DFT results

According to WC, orthorhombic TaNbN2 [Imm2, #44] (-1% biaxial strain in the (001) plane) has a calculated min. direct gap of 0.748 eV.
At the r2SCAN+D3(BJ) level, monoclinic HfZrSeO5 [Pm, #6] (-1.5% uniaxial strain along [010]) shows an E_strained − E_unstrained of 2.849 meV atom⁻¹ and a tension-positive uniaxial stress of -4.496 GPa.
According to PBEsol, TiSn3S4Te4 [C2] (+1.5% biaxial strain in the (100) plane) has a DOS within ~0.4 eV of EF of 0.416 states/eV per atom, an E_strained − E_unstrained of 1.100 meV atom⁻¹ and an avg. in-plane stress (+ = tension) of 0.432 GPa.
At the PBEsol level, tetragonal NdNb2Al4 [I4/mmm, #139] shows a density of 5.638 g/cm^3.
At the GFN1-xTB (tight binding) level, rhombohedral Pb3HgSe2Te2 [R-3m, #166] shows a bulk modulus of 86 GPa.
At the HSE06 level, stannite Cu2ZnSnS4 shows a calculated energy band gap of 1.16 eV.
According to HSE06, orthorhombic FeC4O4 [Ibam, #72] (on the lattice of RuC4O4) has a calculated min. direct gap of 2.726 eV.
At the r2SCAN+D3(BJ) level, rock-salt CdSe shows a DOS within ~0.2 eV of EF of 0.182 states/eV per atom, an average vF of 3.111 10⁵ m/s, a shear modulus (VRH average) of 35.59 GPa, a VRH-averaged elastic modulus E of 92.12 GPa, an energy per atom referenced to the NiAs-type structure of -34.31 meV atom⁻¹ and a Voigt-Reuss-Hill Poisson ratio ν_VRH of 0.294. Measurements on CdSe (P63mc) find a shear modulus of 15.3 GPa, a Young's modulus of 42 GPa and a Poisson's ratio of 0.37.
At the SOGGA11 level, rhombohedral Ag2O [R-3m, #166] (+3.6% biaxial strain in the (0001) plane) shows a V/N of 15.6 Å3/atom. Experimentally, unstrained Ag2O (Pn-3m) has a volume of 17.98 Å³/atom (diffraction).
At the optB86b-vdW level, monoclinic LiScTaCoCu2Al3 [Pm, #6] shows a calculated energy band gap of 0.00 eV.
At the PBEsol level, orthorhombic Ti2P [Pnma, #62] (on the lattice of V2P) shows an average nearest-neighbour interatomic distance of 2.359 Å and a first-shell ⟨d⟩ at the Ti site of 2.685 Å.
According to TM, Hf4WSe8Te2 [P3m1] (remark: doubtful: it includes the strain energy of another functional's geometry) has an E_form of -1.01 eV atom⁻¹.